According to GW (G₀W₀@PBE), MgTiO3 (Pm-3m) has a calculated band gap of 2.51 eV. As measured, MgTiO3 (R-3) has a band gap of 3.7 eV (298 K).
At the DFT-PBE level, Al1 B1 N2 (P3m1) ((0001) biaxial strain, ε = -2%) shows a calculated band gap of 3.90 eV.
At the GFN1-xTB (tight binding) level, Ge1 Si7 (R3m) ((0001) biaxial strain, ε = -1%) shows a calculated band gap of 0.40 eV.
At the GW (G₀W₀@PBEsol) level, CuPt-ordered GaAlAs$_{2}$ ((0001) biaxial strain, ε = +2%) shows a calculated band gap of 0.97 eV.
At the HSE06@PBE level, As3 Ga2 In4 P3 (Cm) shows a calculated band gap of 0.92 eV.
According to DFT-HSE06, osmium monosilicide (P2$_{1}$3) (using the FeSi cell parameters) (remark: doubtful: the step to a band edge, which was taken from another method's bands, may not hold here) has a calculated band gap of 0.65 eV. Measurements on unstrained OsSi (cubic, P213) find a band gap of 0.34 eV.
At the r2SCAN+SOC level, PbSrTa2O6 (P4/mmm) shows a calculated band gap of 0.00 eV.
According to mBJ, HfSnSi2O8 (I-4m2) has a calculated band gap of 4.25 eV.
At the DFT (LDA) level, Hf1 Nb1 Se8 Sn2 (Cm) shows a calculated band gap of 0.00 eV.
At the rVV10 level, S1 Se1 Sn1 (P2$_{1}$/m) shows a calculated band gap of 0.46 eV. Experimentally, S1 Se1 Sn1 (alloy, P-3m1) has a band gap of 1.59 eV (nanostructure, diffuse reflectance).
According to DFT-PBE, Ni3Zn3GaBi (Amm2) has a calculated band gap of 0.00 eV.
At the GW (G₀W₀@PBE) level, cubic lanthanum aluminate ((001) biaxial strain, ε = +1%) shows a calculated band gap of 4.52 eV. When unstrained LaAlO3 (perovskite) is measured, the band gap is 5.6 eV (d-state bandgap).